Computed values

HfTaS₂Te₂ (P2/m), 2D sheet, 2 ML by LDA -> computed band gap 0.00 eV
BaCa₂As₂(100) surface (Cmc2₁), film 4.6 angstroms in thickness by HSE06@PBE -> computed band gap 1.27 eV
β-SiC(110) surface, H-terminated 18.6 Å slab by HSE06 -> computed band gap 2.52 eV [lab value: bulk SiC (3C, F-43m): band gap 2.36 eV (approximate)]
GaAlS₃(001) surface (C2/m), film 20.6 angstroms in thickness by HSE06@PBE -> computed band gap 2.31 eV
NaBiS₂(010) surface (Fdd2), film 8.7 angstroms in thickness by HSE06@PBE -> computed band gap 1.32 eV [lab value: NaBiS2 (alloy, Fm-3m): band gap 1.4 eV (nanostructure, optical absorption)]
ordered Sn₀.₅Si₀.₅O₂(100) surface (P4̄2₁m), film 6.7 angstroms in thickness by HSE06@PBE -> computed band gap 3.66 eV
Co2TiSnO6 (R3) by PBE+rVV10L (remark: doubtful: so small a gap may close between the k-points) -> computed band gap 0.02 eV
high-pressure cubic PdF₂(001) surface, film 10.5 angstroms in thickness by PBE (remark: doubtful: the cells may differ in a second way, such as a distortion that only some of them made, so their differences needn't come from the stated change) -> computed band gap 0.37 eV
Na₃LiAgCl₃Br₂ (Imm2) by PBE0 -> computed band gap 5.06 eV
AlInGa₂O₆ (R3) by HSE06@PBE -> computed band gap 4.37 eV
ordered In₀.₄Ga₀.₆As(100) surface (I4̄m2), film 6.2 angstroms in thickness by PBE (remark: doubtful: the gap is so narrow that the bands may be crossed or inverted) -> computed band gap 0.12 eV [lab value: In0.4Ga0.6As (alloy, F-43m): band gap 0.9 eV (polycrystal, direct, n-type, extrapolated to 0 K, optical absorption)]
Bi2SSe2 (R-3m) by r2SCAN+rVV10 -> computed band gap 0.57 eV
Y₂CO(101̄0) surface (R3̄m), film 4.0 angstroms in thickness by PBEsol -> computed band gap 0.00 eV
ZrOSe(001) surface (P2₁3), film 5.8 angstroms in thickness by r²SCAN -> computed band gap 2.18 eV
AuAg(112̄0) surface (P6̄m2), film 5.8 angstroms in thickness by PBEsol+D3(BJ) -> computed band gap 0.00 eV
Ta₂WVO₈ (P2/m) by r²SCAN -> computed band gap 0.00 eV
CaCdZn₂Br₈ (P1̄) by GLLB-SC -> computed band gap 4.84 eV
WMoS₃Se (Pm) by optB86b-vdW -> computed band gap 0.77 eV
TiTaSiGe(010) surface (Cm), film 3.6 angstroms in thickness by PBEsol -> computed band gap 0.00 eV
Al₆As₄SbP (C222) by PBEsol+D3(BJ) -> computed band gap 1.08 eV
Ge₃SnSi₂N₈ (P1) by HSE06@PBE -> computed band gap 3.17 eV
wurtzite AlN (P63mc) by LDA -> computed band gap 4.39 eV [lab value: band gap 6.3 eV (wurtzite, 298 K)]
ordered Mg₀.₇₅Cd₀.₂₅O (Pm3̄m) by HSE06 -> computed band gap 2.62 eV
vacancy-ordered double perovskite Cs2PtBr6 (Fm-3m), (110) surface, 7.5 Å film by r²SCAN -> computed band gap 1.89 eV [lab value: bulk Cs2PtBr6 (Fm-3m): optical gap 1.88 eV (powder)]
LiBiO₃ (R3̄) by HSE06@PBE -> computed band gap 2.45 eV [lab value: LiBiO3 (Pccn): optical gap 1.7 eV (diffuse reflectance)]
CaCdCl₄ (C2/m), 2D sheet, 2 ML by r2SCAN+D3(BJ) -> computed band gap 4.61 eV
Ta₂Ga₃Ag₃ (P4̄m2) by rSCAN -> computed band gap 0.00 eV
B₄Sb₃As (P4̄3m) by PBEsol -> computed band gap 0.75 eV
monoclinic LaTaO4 (P21/c), (001) surface, 7.6 Å film by revPBE -> computed band gap 4.11 eV
TiSiC₂(112̄0) surface (P3m1), film 6.5 angstroms in thickness by HSEsol -> computed band gap 1.64 eV
LaOI (P4/nmm), 2D sheet, 2 ML by HSE06 -> computed band gap 4.67 eV [lab value: bulk LaOI (P4/nmm): optical gap 4.82 eV (powder, diffuse reflectance edge)]
PbSn₂O₃ (P2₁/m), 2D sheet, 1-layer-thick film by HSE06@PBE -> computed band gap 3.57 eV